Simulation summary

compound & symmetry & case & method & remark & result & experiment \\
\hline
NiPd2IrGe2 & P-4m2, No. 115 & -2.4% uniaxial strain parallel to [100] & DFT-PBEsol & - & lattice constant c 6.390 angstrom; mass density 11.85 g/cc; mean nearest-neighbour distance 2.420 angstrom; distance from germanium to the closest atom in its first coordination shell 2.413 angstrom; longest Ge bond length in the first coordination shell 2.700 angstrom; mean transverse strain ε_trans 0.993 % & - \\
CdHgZn2S4 & Cm & - & AM05 & - & hole conductivity effective mass (directional harmonic mean) 0.300 m₀; shear modulus (VRH average) 21.96 GPa; VRH Young's modulus 59.15 GPa; Hill-averaged Poisson ratio 0.346; aggregate compressional wave velocity VP 4.211 km s⁻¹ & - \\
CoFe2 & R32, No. 155 & (0001) in-plane biaxial strain of -2.25% & PET-MAD-S 1.6 (machine-learned potential) & - & volume 9.5 A^3/atom & - \\
α-dititanium trioxide & - & - & DFT-PBEsol & doubtful: it includes the strain energy of another functional's geometry & formation energy per atom -3.02 eV/atom & formation enthalpy = -1518 kJ/mol, or -3.147 eV/atom (298 K) \\
Nb2Pd3S8 & Pbam, No. 55 & - & PET-OMat-S (machine-learned potential) & - & K0 25 GPa & - \\
Co22InC6 & F-43m & - & DFT-PBE & - & total magnetic moment per atom 0.81 μB per atom & - \\
orthorhombic perovskite cadmium metastannate & - & ε = +2.25% along [010], all other strain components zero & DFT-r2SCAN & - & hole conductivity effective mass (directional harmonic mean) 2.084 m₀; elastic strain energy 4.854 meV atom⁻¹; uniaxial stress (+ tensile, − compressive) 5.979 GPa & - \\
diiron nickel tetraoxide & Fd-3m, No. 227 & at 5 GPa & DFT-PBEsol & - & volume 9.1 A^3/atom & - \\
PtAg4 & Im-3m & on the lattice of PtHg4 & DFT-r2SCAN & - & mean nearest-neighbour distance 2.729 angstrom; average Ag-site bond length (2 nearest neighbors) 2.729 angstrom & - \\
cubic niobium(III) nitride & - & - & DFT-PBEsol & - & volume 10.5 A^3/atom & volume = 10.50 Å³/atom (diffraction) \\
W3V2 & C2/m, No. 12 & +1.2% uniaxial strain parallel to [001] & DFT-PBEsol & - & volume 14.7 A^3/atom & - \\
NaLiBa2P2 & P-62m & - & PET-OMat-S (machine-learned potential) & - & elastic stiffness c44 25.60 GPa & - \\
Sn2PbSSe2 & P-3m1, No. 164 & (11-20) in-plane biaxial strain of -2.4% & DFT-PBE & - & calculated energy band gap 0.00 eV & - \\
ordered W0.5Mo0.5 & Cmmm, No. 65 & - & DFT-PBE & - & volume 15.9 A^3/atom & - \\
Al6PAs3Sb2 & P3m1, No. 156 & - & MACE-MPA-0 (machine-learned potential) & - & volume 19.6 A^3/atom & - \\
ordered Hf0.5Zr0.5O2 & P-4m2, No. 115 & (001) in-plane biaxial strain of +1% & GW (G₀W₀@LDA) & - & calculated minimum direct energy gap 6.003 eV & - \\